Simulation summary

Compound  Symmetry  System  Method  Cell volume per atom [A^3/atom]  measured
AlGa3Sb4  P-43m  -  r2SCAN+rVV10  29  -
cubic cupric sulfide  F-43m  -  MACE-MPA-0 (machine-learned potential)  18  CuS (P63/mmc): volume 17.01 Å³/atom (diffraction)
tetragonal Ca2Sb  P4/nmm  -  hybrid DFT (HSE06)  32  Ca2Sb (I4mm): volume 30.04 Å³/atom (diffraction)
tetragonal AlIr2ZrY  I-4m2  +1.2% [001] uniaxial strain  vdW-DF-cx  20  -